formula & space group & system & theory & remark & result & expt. \\
\hline
BAlP2 & R3m & neutral Al vacancy defect, pure-element reservoirs, 28-atom supercell & PBEsol & - & formation enthalpy 2.17 eV & - \\
Ru2Rh(001) slab & C2/c & 6.4-Å-thick slab & PBEsol & doubtful: it includes the strain energy of another functional's geometry & surface energy σ 2.85 J m-2 & - \\
wurtzite BP & - & - & RPBE & - & calculated direct gap Eg,dir 2.779 eV & BP (F-43m): smallest direct gap 4.25 eV (film, photo- and electroreflectance) \\
ordered MoSe1.25S0.75 & Cm & 2D slab, 1-layer & r2SCAN+D3(BJ) & - & calculated VBM–CBM gap 1.65 eV & - \\
WSTe & R3m & 2D slab, 1-layer & rVV10 & doubtful & electron affinity χ 3.12 eV & - \\
Li4C2PN3 & Amm2 & (110) surface, 8.0 Å film & PBE & - & ionization energy 4.89 eV & - \\
ordered Hf0.5Ti0.5SeTe & Pm & 2D slab, 2L & LDA & doubtful & electron work function 5.24 eV & - \\
IrCo2 & C2/c & (001) surface, 10.4 Å film & PBE & - & average nearest-neighbour interatomic distance 2.525 Å; height difference between the highest and lowest nuclei in the film 8.335 Å; minimum nearest-neighbour distance 2.500 Å & - \\
ordered LuTa0.5Nb0.5O4 & P2 & - & PBE & doubtful: it includes the strain energy of another functional's geometry & ΔHf -3.20 eV per atom & - \\
O3-type NaCrS2 & - & I on the S site, substituted fraction x = 1/14 & r2SCAN & - & total spin moment per cell 22 μB; largest single-site spin moment (m_max) 2.999 μB & - \\
W2MoSi6(100) slab & C2/m & 11.8-Å-thick slab & PBEsol & doubtful: it includes the strain energy of another functional's geometry & surface energy σ 2.77 J m-2 & - \\
CoCu3 & C2/c & (001) surface, 7.0 Å film & PBEsol & - & average nearest-neighbour interatomic distance 2.404 Å; height difference between the highest and lowest nuclei in the film 5.275 Å; minimum nearest-neighbour distance 2.282 Å & - \\
WMo2C3 & P-6m2 & - & r2SCAN+SOC & doubtful: it includes the strain energy of another functional's geometry & ΔHf -0.20 eV per atom & - \\
TaNbS4 & P-6m2 & neutral Nb-on-Ta antisite, 24-atom cell, from the pure elements & r2SCAN+SOC & doubtful: it includes the strain energy of another functional's geometry & formation enthalpy -0.16 eV & - \\
R8 Ge(10-10) slab & - & film thickness: 6.4 Å, termination: H & RPBE & doubtful: it includes the strain energy of another functional's geometry & surface energy referenced to the bulk and molecular H2 0.239 J m-2 & - \\
HfZrSe4 & P2/c & sheet, 1 layer & r2SCAN+D3(BJ) & - & calculated VBM–CBM gap 0.89 eV & - \\
BiSbSe3 & R3m & 2D slab, 1-layer & HSE06 & - & calculated direct gap Eg,dir 1.492 eV & - \\
GeSiCSn(11-20) slab & R3m & 3.7-Å-thick slab & PBEsol & - & average nearest-neighbour interatomic distance 2.008 Å; height difference between the highest and lowest nuclei in the film 2.914 Å; minimum nearest-neighbour distance 1.793 Å & - \\
Mg2Y4Ni2CuAg & Amm2 & - & PET-OMat-S (machine-learned potential) & - & bulk modulus K 62 GPa & - \\
HfTa2Nb3N6 & Cm & - & r2SCAN & doubtful: it includes the strain energy of another functional's geometry & mixing energy relative to HfNb5N6 and HfTa5N6 in the C2/m structure -9.406 meV/atom & - \\
IrCo2Ni & P3m1 & - & PET-OMat-S (machine-learned potential) & - & ΔHf 0.05 eV per atom & - \\
Mn & Fm-3m & - & r2SCAN & - & density of states within about 0.4 eV of the Fermi energy 1.322 states/eV per atom & - \\
Ti2CN & P-1 & neutral C vacancy defect, supercell of 32 atoms & PBEsol & - & mean radial shift ⟨Δr⟩ of the defect's first neighbours (negative if inward) 0.100 Å; largest displacement of a host atom 0.118 Å & - \\
HfNi2Si2(100) slab & I4/mmm & 3.8-Å-thick slab & RPBE & doubtful: it includes the strain energy of another functional's geometry & surface energy σ 1.86 J m-2 & - \\